DFT results

| compound | space group | case | functional | remark | theoretical VBM–CBM gap [eV] | experiment |
|---|---|---|---|---|---|---|
| monoclinic InGaP₂ | C2/m, #12 | - | HSE06 | - | 0.00 | In0.5Ga0.5P (alloy): band gap = 1.99 eV (13 K, direct) |
| trigonal AlGa₂As₂Sb | P3m1, #156 | - | LDA (VWN) | - | 0.00 | - |
| monoclinic Cu₂ZnGeS₃Te | Cm, #8 | - | LDA | doubtful: the gap is so narrow that the bands may be crossed or inverted | 0.10 | - |
| V4ReMo3 | Fmmm | - | HSE06 | - | 0.00 | - |
| trigonal AlB₅N₆ | P3m1, #156 | P = 5 GPa | GFN1-xTB (tight binding) | - | 0.87 | - |
| In3AlSe6 | R3 | - | HSE06 | - | 0.46 | - |
| tetragonal MnFeAl₂ | P4/mmm, #123 | - | MN12-SX | - | 0.00 | - |
| cubic La₂RuPd | Fm3̄m, #225 | - | HSE12 | - | 0.00 | - |
| In3GaAlSb5 | R3m | - | SCAN | - | 0.00 | - |
| TiTaW4 | Cmmm | - | PBEsol | - | 0.00 | - |
| orthorhombic Al₂PAs | Pmn2₁, #31 | - | r²SCAN+D4+SOC | - | 1.71 | - |
| In4BiSb3 | I4mm | at 2 GPa | r²SCAN+D4 | - | 0.00 | - |
| tetragonal In₂Al₃As₅ | I4̄m2, #119 | P = 2 GPa | HSE06 | - | 1.87 | - |
| rhombohedral WCu₄ | R3̄m, #166 | - | PBEsol | - | 0.00 | - |
| tetragonal InGaN₂ | I4̄2d, #122 | under biaxial strain of +1% in the (001) plane | r²SCAN0 | - | 2.28 | In0.5Ga0.5N (alloy, wurtzite, P63mc): band gap = 1.75 eV (film, 295 K, optical absorption) |
| monoclinic LuScGe₂O₇ | C2, #5 | lattice parameters set to LaScGe₂O₇ values | r²SCAN50 | - | 8.88 | - |